{"formula": "sodium lithium magnesium telluride NaLiMgTe2", "sg": "P3m1", "xc": "r²SCAN+rVV10", "calculated smallest direct band-gap energy Eg,dir [eV]": 2.58}
{"formula": "copper niobium oxide CuNbO3", "sg": "R3c", "xc": "HSE06 hybrid DFT", "calculated smallest direct band-gap energy Eg,dir [eV]": 1.84, "experimental value": "CuNbO3 (C2/m): smallest direct gap 2.09 eV (powder, diffuse reflectance)"}
{"formula": "GeOS", "sg": "I212121", "xc": "HSE06 hybrid DFT", "calculated smallest direct band-gap energy Eg,dir [eV]": 4.21}
{"formula": "LaNiAsO6", "sg": "P6322", "xc": "r2SCAN meta-GGA", "calculated smallest direct band-gap energy Eg,dir [eV]": 1.76}
{"formula": "gamma-InSe", "sg": "R3m", "xc": "HSE06 hybrid DFT", "calculated smallest direct band-gap energy Eg,dir [eV]": 1.15, "calculated band gap with SOC [eV]": 1.12, "experimental value": "smallest direct gap 1.35 eV (rhombohedral), band gap 1.25 eV (γ, single crystal, 298 K, PL peak energy, exfoliated multilayer flake about 20 nm thick, photoluminescence)"}
{"formula": "cadmium selenide CdSe2", "sg": "Pbca", "xc": "HSEsol", "calculated smallest direct band-gap energy Eg,dir [eV]": 1.40, "theoretical density [g/cm3]": 6.18, "decomposition energy (negative if stable) [meV atom⁻¹]": 61}
{"formula": "MgBe2O3", "sg": "R3m", "xc": "HSE06 hybrid DFT", "calculated smallest direct band-gap energy Eg,dir [eV]": 6.47, "theoretical density [g/cm3]": 3.13, "decomposition energy (negative if stable) [meV atom⁻¹]": 197}
{"formula": "gold aluminum sulfide AuAlS2", "sg": "I-42d", "xc": "HSE06 hybrid DFT", "calculated smallest direct band-gap energy Eg,dir [eV]": 1.91, "calculated band gap with SOC [eV]": 1.77}
{"formula": "SiO2", "sg": "R-3c", "xc": "HSE06 hybrid DFT", "calculated smallest direct band-gap energy Eg,dir [eV]": 7.85, "experimental value": "SiO2 (P42/mnm): optical gap 8.75 eV (single crystal, 290 K, optical absorption threshold)"}
{"formula": "copper nickel oxide CuNiO2", "sg": "I41/amd", "xc": "HSEsol", "calculated smallest direct band-gap energy Eg,dir [eV]": 2.57, "theoretical density [g/cm3]": 7.06, "decomposition energy (negative if stable) [meV atom⁻¹]": 73}
{"formula": "Ru2ZrSn", "sg": "Fm-3m", "xc": "HSE06 hybrid DFT", "calculated smallest direct band-gap energy Eg,dir [eV]": 0.54}
{"formula": "Mg2VN2F", "sg": "P63/mmc", "xc": "HSE06 hybrid DFT", "calculated smallest direct band-gap energy Eg,dir [eV]": 1.33}
{"formula": "LiAlSi3As4", "sg": "Pmc21", "xc": "HSE06 hybrid DFT", "calculated smallest direct band-gap energy Eg,dir [eV]": 1.15}
{"formula": "Fe2GeS4", "sg": "P-42m", "xc": "r2SCAN meta-GGA", "calculated smallest direct band-gap energy Eg,dir [eV]": 0.61, "experimental value": "Fe2GeS4 (Pnma): band gap 1.36 eV (direct)"}
{"formula": "GeO2", "sg": "I41/amd", "xc": "HSE06 hybrid DFT", "calculated smallest direct band-gap energy Eg,dir [eV]": 5.16, "experimental value": "GeO2 (rutile, P42/mnm): band gap 4.68 eV (10 K, optical absorption)"}
{"formula": "MgGa4Se7", "sg": "Imm2", "xc": "r2SCAN meta-GGA", "calculated smallest direct band-gap energy Eg,dir [eV]": 0.93, "calculated band gap with SOC [eV]": 0.93}